Simulation summary

With LAK, we obtain for ZnTe (zinc telluride) (-1.5% biaxial (001) strain at constant perpendicular cell length) a total energy per atom referenced to zero strain of 4.017 meV/atom and a mean in-plane stress (negative in compression) of -1.579 GPa.
Calculations on ZrHfC$_{2}$ (R$\bar{3}$m, No. 166) (biaxial ε$_{∥}$ = -2%, (0001) plane) with DFT (LDA) yield a cell volume per atom of 11.9 Å³/atom.
Calculations on AlZnScO$_{4}$ (R3m, No. 160) (biaxial ε$_{∥}$ = -1%, (0001) plane) with rigid-ion Morse (force field) yield a cell volume per atom of 10.6 Å³/atom.
With DFT-PBEsol, we obtain for NbZrBa$_{2}$O$_{6}$ (P4/mmm, No. 123) (biaxial ε$_{∥}$ = -2.4%, (100) plane) an electronic density of states near the Fermi level (within about 0.2 eV) of 0.196 states/eV per atom, a total energy per atom referenced to zero strain of 21.05 meV/atom and a mean in-plane stress (negative in compression) of -10.25 GPa.
Calculations on Mn$_{3}$CrLiO$_{8}$ (P$\bar{1}$, No. 2) with DFT-PBEsol yield a lattice parameter a of 5.615 Å, a unit-cell parameter b of 5.627 Å, a unit cell dimension c of 5.956 Å, a crystal density of 4.246 g/cm3 and a nearest-neighbor distance averaged over all atoms of 1.919 Å.
Calculations on Cu$_{2}$BaPBr (I4mm, No. 107) (+3% biaxial (001) strain at constant perpendicular cell length) with DFT-PBE yield a nearest-neighbor distance averaged over all atoms of 2.729 Å, a shortest P–neighbor distance in the first coordination shell of 2.248 Å and a maximum first-shell P–neighbour separation r$_{max}$ of 2.248 Å.
With DFT-PBEsol, we obtain for Pd3Ga (Pm-3m) an electronic density of states near the Fermi level (within about 0.2 eV) of 0.870 states/eV per atom and a Fermi velocity averaged over the Fermi surface of 3.268 10⁵ m/s.
Calculations on lacunar spinel GaMo$_{4}$Se$_{8}$ (biaxial ε$_{∥}$ = +0.5%, (111) plane) with DFT-PBEsol (remark: doubtful: the cells may differ in a second way, such as a distortion that only some of them made, so their differences needn't come from the stated change) yield a maximum spin magnetic moment on a single atom of 0.167 μB, a total energy per atom referenced to zero strain of -2.839 meV/atom and a mean in-plane stress (negative in compression) of -0.204 GPa.
With DFT-PBE, we obtain for hexagonal diamond silicon (biaxial ε$_{∥}$ = -1%, (10$\bar{1}$0) plane) a cell volume per atom of 20.1 Å³/atom. In experiments on unstrained Si (Fd-3m), the volume is 20.02 Å³/atom (diffraction).
With PBE+D3(BJ), we obtain for WSeTe (P6$_{3}$mc, No. 186) (biaxial ε$_{∥}$ = +0.75%, (0001) plane) an ε$_{⊥}$ (normal to the (0001) plane) of -0.308 %.
Calculations on LaMnO$_{3}$ (lanthanum manganite) (Pm$\bar{3}$m, No. 221) with DFT-PBEsol yield an electronic density of states near the Fermi level (within about 0.2 eV) of 0.227 states/eV per atom, a spin polarization around the Fermi energy of -21.36 % and a maximum spin magnetic moment on a single atom of 3.223 μB. In the lab, LaMnO3 (Pnma) shows an ordered moment of 3.7 μB (for Mn).
Calculations on PtNi$_{3}$Si$_{4}$ (Pm, No. 6) (+6.75% shear, axes [100] and [010]) with PET-MAD-S 1.6 (machine-learned potential) yield a total energy per atom referenced to zero strain of 18.85 meV/atom and a stress in shear of 6.997 GPa.
With rev-vdW-DF2, we obtain for PbZrO$_{3}$ (lead zirconate) (P4mm, No. 99) (remark: doubtful) a calculated bandgap energy of 2.22 eV.
Calculations on CaO$_{3}$ (Pmm2, No. 25) with SevenNet-0 (machine-learned potential) (remark: doubtful: it relaxed to a cell whose proportions differ from the given one's by over 8%) yield a cell volume per atom of 10.9 Å³/atom.
With DFT-PBEsol, we obtain for Al$_{2}$GaN$_{3}$ (P3m1, No. 156) (biaxial ε$_{∥}$ = -0.5%, (0001) plane) an orientationally averaged effective hole mass (harmonic average) of 0.707 m_0, a total energy per atom referenced to zero strain of 0.802 meV/atom and a mean in-plane stress (negative in compression) of -2.278 GPa.
With HSEsol, we obtain for ZnGeN$_{2}$ (zinc germanium nitride) (R3m, No. 160) (under 10 GPa) a calculated bandgap energy of 0.74 eV. In experiments on ZnGeN2 (Pna21) at ambient pressure, the band gap is 3.2 eV (powder, diffuse reflectance at room temperature).